First-principles data

r²SCAN+rVV10 run on rhombohedral Mg3TiRh4 (No. 166), neutral Rh_Ti defect, calculated in a cell of 32 atoms finished: DOS within ~0.4 eV of EF = 0.529 states/eV per atom
revTPSS run on Ag2SiSe3 (Cmc21), (100) surface, 18.0 Å film finished: ionization energy = 5.35 eV
DFT-r2SCAN run on orthorhombic Ni2Si (No. 59), (010)-oriented surface, film thickness 7.5 Å finished: surface energy γ = 2.09 J m⁻²
DFT-r2SCAN run on ilmenite-type MgGeO3 (No. 148), (10-11)-oriented surface, film thickness 16.4 Å finished: ionization energy = 6.18 eV
DFT-HSE06 run on tetragonal Ba2MoO4 (No. 139), neutral V_O defect (next to 2 Mo), calculated in a cell of 35 atoms finished: DOS within ~0.4 eV of EF = 0.354 states/eV per atom
DFT-PBEsol run on hexagonal LuAuSi (No. 187) finished: volume = 18.5 Å³ per atom [measured: volume 18.79 Å³/atom (diffraction)]
PET-OMAD-S (machine-learned potential) run on monoclinic Hg6SeTe5 (No. 3), Cl_Te defect (site 1 of 3), substitution level 1/10 finished: ΔE_sub = -0.66 eV
MACE-MPA-0 (machine-learned potential) run on orthorhombic Ti6Ag5Au3 (No. 38) finished: bulk modulus = 126 GPa
r²SCAN+rVV10 run on TaWSe4 (P-6m2), neutral Se-on-W antisite, 24-atom cell, from the pure elements finished: E_f = 4.40 eV
rVV10 run on orthorhombic Sn3ZnO4 (No. 38), freestanding sheet, 3L (remark: doubtful) finished: ionization energy = 4.29 eV
DFT (LDA) run on orthorhombic ScPdGa (No. 62), (001)-oriented surface, film thickness 3.7 Å finished: DOS within ~0.2 eV of EF = 1.264 states/eV per atom
HISS+SOC run on MgBeZnTe3 (P3m1), (11-20) surface, 10.6 Å film finished: ionization energy = 5.94 eV
SCAN+rVV10 run on tetragonal ZrIn2Al (No. 139), (100)-oriented surface, film thickness 10.3 Å (remark: doubtful) finished: DOS within ~0.2 eV of EF = 0.571 states/eV per atom
MACE-MPA-0 (machine-learned potential) run on rhombohedral Hf3Zr4N7 (No. 146), Cl_N defect (site 2 of 3), substitution level 1/14 finished: ΔE_sub = 4.12 eV
DFT-HSE06 run on tetragonal Zn4O3S (No. 121), (100)-oriented surface, film thickness 9.6 Å finished: calculated minimum direct band gap = 1.189 eV
DFT-PBEsol run on La8SiSb5 (I-4), neutral Si-on-Sb antisite (site 1 of 2), 28-atom cell (remark: doubtful: the average over energy may be far from the value at the Fermi level itself, and can even change the other way) finished: DOS within ~0.4 eV of EF = 0.855 states/eV per atom
PET-OMat-S (machine-learned potential) run on hexagonal Sc2Co3In (No. 194) finished: formation energy = -0.25 eV per atom
DFT-HSE06 run on hexagonal Ca3NiAl3Si2 (No. 189), (10-10)-oriented surface, film thickness 17.7 Å finished: calculated band gap Eg = 0.00 eV
TASK run on tetragonal SrPd2InSn (No. 129), (100)-oriented surface, film thickness 7.0 Å finished: calculated band gap Eg = 0.00 eV
DFT-r2SCAN run on W2Mo2NbCrC6 (Cm) finished: formation energy = -0.14 eV per atom
DFT-r2SCAN run on monoclinic LiPoO2Br (No. 11), (010)-oriented surface, film thickness 6.1 Å finished: electron affinity = 3.13 eV
MGGAC run on RhPd2In6 (P-3m1) finished: DOS within ~0.2 eV of EF = 0.409 states/eV per atom
optPBE-vdW run on orthorhombic Pd2In (No. 62), Ni_Pd defect (site 1 of 2), substitution level 1/16 finished: DOS within ~0.4 eV of EF = 0.421 states/eV per atom
GW (G0W0 from r²SCAN) run on SrY2Te4 (Cmcm) finished: calculated maximum bandgap in the neighbourhood of the Fermi energy = 1.303 eV, calculated HOMO-LUMO energy gap ΔEHL = 1.303 eV
DFT-HSE06 run on monoclinic Hf2Ta3Si4 (No. 14), (100)-oriented surface, film thickness 12.8 Å (remark: doubtful: it includes the strain energy of another functional's geometry) finished: surface energy γ = 2.07 J m⁻²
GW (G0W0 from r²SCAN) run on hexagonal SrAl2As2 (No. 194) finished: calculated minimum direct band gap = 1.570 eV
DFT-HSE06 run on tetragonal K2NaCdF6 (No. 87), (100)-oriented surface, film thickness 9.0 Å (remark: doubtful: the average over energy may be far from the value at the Fermi level itself, and can even change the other way) finished: DOS within ~0.2 eV of EF = 0.800 states/eV per atom
DFT-r2SCAN run on tetragonal BaAgGa6 (No. 123), neutral N_i defect, calculated in a cell of 32 atoms finished: largest atomic shift in the host crystal = 0.422 angstrom
DFT-r2SCAN run on tetragonal RuPt2CuAl8 (No. 89), neutral Ru_Pt defect (next to 8 Al and 2 Cu), calculated in a cell of 24 atoms finished: average outward movement of the atoms coordinating the defect site = -0.039 angstrom, largest atomic shift in the host crystal = 0.075 angstrom
DFT-PBEsol run on trigonal In2Al2P3As (No. 156), (11-20)-oriented surface, film thickness 8.1 Å finished: surface energy γ = 0.67 J m⁻²
evGW0@r²SCAN run on monoclinic Al2TaNbO8 (No. 8), N_O defect (site 8 of 8), 12.5% N doping finished: calculated maximum bandgap in the neighbourhood of the Fermi energy = 2.801 eV, calculated HOMO-LUMO energy gap ΔEHL = 2.801 eV
DFT-PBEsol run on rhombohedral CsTmS2 (No. 166) finished: lattice constant a = 4.024 angstrom, unit-cell edge length c = 23.60 angstrom, density = 5.509 g/cm^3, mean distance to the closest neighbouring atom = 2.897 angstrom, shortest interatomic distance d_min = 2.720 angstrom [measured: a = 4.022, c = 23.941 Å]